Calculated properties

Formula, Space group, System, Functional, Remark, Result, experimental value
C₄H₈N₁₀O₈, P1̄, "(010) in-plane biaxial strain of +1.6%, no out-of-plane cell relaxation", DFT (LDA), -, computed E_g (direct) 2.713 eV, -
PdSi2, C2/m, -, DFT (LDA), -, electronic density of states near the Fermi level (within about 0.2 eV) 0.275 states/eV per atom, -
Sr₂Pd₄As₃, I4̄m2, pressurized to 6 GPa, DFT (LDA), -, electronic density of states near the Fermi level (within about 0.2 eV) 0.474 states/eV per atom, -
MgSnSe₂, C2/m, -, DFT-r2SCAN, -, cell volume per atom 24.1 Å3/atom, -
D03 Cu₃Sn, -, -, DFT-r2SCAN, -, cell volume per atom 14.1 Å3/atom, "Cu3Sn (Cmcm): volume = 14.29 Å³/atom (293 K, diffraction)"
Sc₂PdGa₂, P4/mbm, -, optB88-vdW, doubtful: it includes the strain energy of another functional's geometry, E_form -0.75 eV per atom, -
BAsH₅Br, Cmc2₁, -, r2SCAN+D3(BJ), -, computed E_g (direct) 5.247 eV, -
CrPt₃As₂, Ibam, -, DFT-PBEsol, not the ground state, electronic density of states near the Fermi level (within about 0.4 eV) 0.627 states/eV per atom; spin polarisation near the Fermi level -1.00 %; maximum local spin moment 1.753 Bohr magnetons, -
AlSr₂NbO₆, P4/mmm, -, MACE-MPA-0 (machine-learned potential), -, polycrystalline shear modulus in the Voigt-Reuss-Hill approximation 97.29 GPa; E_VRH 242.2 GPa; VRH Poisson's ratio 0.245; longitudinal sound speed in the polycrystalline material 7.452 km/s; isotropic aggregate V_S 4.332 km/s; elastic-constant Debye temperature T_D 616.1 K, -
FrKNaBi, P3̄m1, constrained to the FrKNaSb lattice, DFT-HSE06, -, elastic modulus C33 8.96 GPa; elastic modulus C44 7.07 GPa; VRH Poisson's ratio 0.229; longitudinal sound speed in the polycrystalline material 2.077 km/s; isotropic aggregate V_S 1.232 km/s; elastic-constant Debye temperature T_D 114.7 K, -
SrPd₃Cu₂, P6/mmm, constrained to the SrPd₃Au₂ lattice, DFT-r2SCAN, -, electronic density of states near the Fermi level (within about 0.2 eV) 0.356 states/eV per atom, -
ScSi₂, I4₁/amd, -, HSEsol, -, computed band gap 0.00 eV, -
Cr₂Mo₅, C2/m, -, MACE-MPA-0 (machine-learned potential), -, polycrystalline shear modulus in the Voigt-Reuss-Hill approximation 104.7 GPa; E_VRH 279.5 GPa; VRH Poisson's ratio 0.335; longitudinal sound speed in the polycrystalline material 6.686 km/s; isotropic aggregate V_S 3.328 km/s; elastic-constant Debye temperature T_D 454.3 K, -
TaNb₅N₆, Amm2, -, DFT-PBEsol, -, E_form -1.38 eV per atom, -
Ca₃Ag₂Ga, P4/mmm, -, DFT-HSE06, without LO-TO splitting, highest Γ-point phonon frequency 164 cm-1, -
Ni₆Ga₂Zn, C2/m, -, DFT-r2SCAN, -, computed band gap 0.00 eV, -